r2SCAN+D4 run on cinnabar (mercury(II) sulfide) (P3_121, No. 152) finished: average volume per atom = 24.4 Å³ per atom [measured: volume = 23.55 Å³/atom (diffraction)]
r²SCAN run on LuAuSi (P-6m2, No. 187) finished: average volume per atom = 19.0 Å³ per atom [measured: volume = 18.79 Å³/atom (diffraction)]
r2SCAN+rVV10 run on BiZnO2Br (P4mm, No. 99) finished: ρ = 6.84 g/cc, E_compound − E_competing phases = 53 meV/atom, E_coh = 3.64 eV/atom
G0W0@r2SCAN, before the exciton run on Ca2SiB2O7 (P-421m) finished: calculated G0W0 band gap without excitonic effects = 9.07 eV
r²SCAN run on ZrPtSb (Pnma, No. 62) finished: ρ = 11.21 g/cc, E_coh = 5.47 eV/atom, DOS at EF = 0.69 per eV per atom
r2SCAN+U run on ZrTiF6 (Fm-3m, No. 225) finished: enthalpy of formation = -3.77 eV/atom
r²SCAN run on Nb2Be17 (R-3m, No. 166) finished: average volume per atom = 8.8 Å³ per atom
r²SCAN run on L21 Pd2ZrAl finished: modulus of rigidity (G) = 8 GPa, Young's modulus E = 22 GPa
HSE06 run on B-α caesium tin iodide finished: net magnetic moment μ = 0.00 μB per atom
HSE06 run on Na2CuAlAs2 (P-4m2, No. 115) finished: calculated lowest direct bandgap = 0.90 eV
r²SCAN run on zinc(II) sulfate (ZnSO4) (P3_121, No. 152) finished: net magnetic moment μ = 0.00 μB per atom
r²SCAN run on K2NiH6 (P-3m1) finished: net magnetic moment μ = 0.00 μB per atom
DD-r2SCANH with spin-orbit coupling run on Na2Li3AuS3 (Cccm) finished: bandgap difference (lowest direct − fundamental, DD-r2SCANH) = 0.00 eV
r2SCAN+rVV10 run on actinium oxide iodide (AcOI) (P4/nmm, No. 129) finished: bulk modulus B0 = 30 GPa
r²SCAN run on NaRuIrO6 (P312, No. 149) finished: average volume per atom = 12.8 Å³ per atom
r²SCAN run on BiMg2O2(PO4) (Cmcm, No. 63) finished: ρ = 5.19 g/cc, E_compound − E_competing phases = -21 meV/atom, E_coh = 5.11 eV/atom
HSE06 run on Na3LaS3 (Pm-3m, No. 221) finished: calculated E_gap = 2.78 eV
r²SCAN run on aluminium trifluoride (AlF3) (P4_132, No. 213) finished: enthalpy of formation = -3.73 eV/atom [measured: AlF3 (hexagonal, R-3c): formation enthalpy = -3.8972 eV/atom (298 K)]
r2SCAN+U run on Ca2Fe3O8 (P1, No. 1) finished: ρ = 4.05 g/cc, E_compound − E_competing phases = 59 meV/atom
r²SCAN run on KSb(PO4)2 (C2/m, No. 12) finished: enthalpy of formation = -2.17 eV/atom
r²SCAN run on K2CuO3 (Immm, No. 71) (remark: the magnetic order is undecided) finished: net magnetic moment μ = 0.17 μB per atom
r2SCAN+U run on NaCrPO4 (P4_2/m, No. 84) finished: ρ = 2.81 g/cc
r²SCAN run on β-Pd2As finished: modulus of rigidity (G) = 14 GPa, Young's modulus E = 42 GPa
r2SCAN+D3 run on KCu2VS4 (Ama2, No. 40) finished: average volume per atom = 21.3 Å³ per atom